Computed values

Calculations on CuGePSe (R3m, No. 160) ((10-10) biaxial strain, ε = -0.75%) with SevenNet-l3i5 (machine-learned potential) yield a volume of 20.8 Å³/atom. With r2SCAN, we obtain for Ru9Co (P-6m2, No. 187) a volume of 13.3 Å³/atom. With PET-MAD-S 1.6 (machine-learned potential), we obtain for WTeO6 (Cmmm, No. 65) ((100) biaxial strain, ε = +0.8%) a volume of 14.9 Å³/atom. Calculations on Pd3In (Pm-3m, No. 221) ((110) biaxial strain, ε = +2.4%) with LDA yield a volume of 15.6 Å³/atom. With PET-MAD-S 1.6+D3(BJ) (machine-learned potential), we obtain for Hg3SeTe2 (Cc) a volume of 32.9 Å³/atom. Calculations on MgZnGa (P6_3/mmc, No. 194) with r²SCAN+SOC yield a volume of 17.4 Å³/atom. With PET-OMAD-S+D3(BJ) (machine-learned potential), we obtain for Y3Ga3In2N8 (P2/m, No. 10) a volume of 12.1 Å³/atom. Calculations on tetragonal SrSnO3 (I4/mcm) with HSE06 yield a volume of 13.2 Å³/atom. As measured, SrSnO3 (Pnma) has a volume of 13.13 Å³/atom (diffraction). Calculations on C18H8N4O2 (C2/m, No. 12) (at 1 gigapascals) with rVV10 yield a volume of 9.1 Å³/atom. Measurements on C18H8N4O2 (C2/m) at ambient pressure find a volume of 10.04 Å³/atom (296 K, diffraction). Calculations on Pb2SnZnS4 (P4/mmm, No. 123) with PBEsol yield a volume of 23.3 Å³/atom. Calculations on Sn2Pb7Si (Cm) with r2SCAN yield a volume of 38.0 Å³/atom. Calculations on Zr4S2Se5Te (P3m1, No. 156) ((0001) biaxial strain, ε = +0.75%) with rev-vdW-DF2 yield a volume of 25.3 Å³/atom. Calculations on WNb3S7Te (Pm, No. 6) with rev-vdW-DF2 yield a volume of 20.1 Å³/atom. Calculations on NiAuIn (Imma, No. 74) (under uniaxial strain of -0.8% in the [010] direction) with SevenNet-0 (machine-learned potential) (remark: doubtful: it relaxed to a cell whose proportions differ from the given one's by over 8%) yield a volume of 18.4 Å³/atom. With MACE-MPA-0 (machine-learned potential), we obtain for hcp Zn a volume of 15.2 Å³/atom. Experiment gives it a volume of 15.21 Å³/atom (diffraction). Calculations on CoPt5Zn4 (P4/mmm, No. 123) with PBEsol yield a volume of 13.8 Å³/atom. With PBEsol, we obtain for hexagonal U2N3 a volume of 13.1 Å³/atom. In the lab, U2N3 (P-3m1) shows a volume of 13.82 Å³/atom (diffraction). With r2SCAN, we obtain for CaCdPH (P63mc) (+2% biaxial strain in the (0001) plane) a volume of 19.5 Å³/atom. With AM05, we obtain for Ca3YNP2 (Immm, No. 71) a volume of 21.8 Å³/atom. Calculations on Li4CoN2 (Immm, No. 71) with PET-OMat-S (machine-learned potential) yield a volume of 12.1 Å³/atom. With PBEsol, we obtain for Ge7Si (P-4m2, No. 115) ((001) biaxial strain, ε = -1.6%) a volume of 22.1 Å³/atom. Calculations on RbKHgSb (P6_3mc, No. 186) with PET-OMAD-S (machine-learned potential) yield a volume of 36.4 Å³/atom. With MACE-MPA-0 (machine-learned potential), we obtain for SrO3 (P-421m) a volume of 13.4 Å³/atom. With HSE06, we obtain for Fr4ZnP2 (R-3m, No. 166) a volume of 45.7 Å³/atom.